First-principles data

| Compound | Symmetry | System | Method | Computed VBM–CBM gap [eV] | measured |
|---|---|---|---|---|---|
| Pd2GeAl | C222 | - | BLYP | 0.00 | - |
| B1 HfN | - | under uniaxial strain of -3% in the [001] direction, other dimensions fixed | RPBE | 0.00 | unstrained HfN (Fm-3m): band gap 0 eV (a metal, no gap) |
| MgZn3S4 | Pm | -2.4% uniaxial strain parallel to [010] | HSE06@PBE | 3.52 | Zn0.75Mg0.25S (alloy, P63mc): band gap 3.95 eV (film, 300 K, optical transmission) |
| LiAlHf2O6 | P4/mmm | - | DFT-HSE06 | 1.04 | - |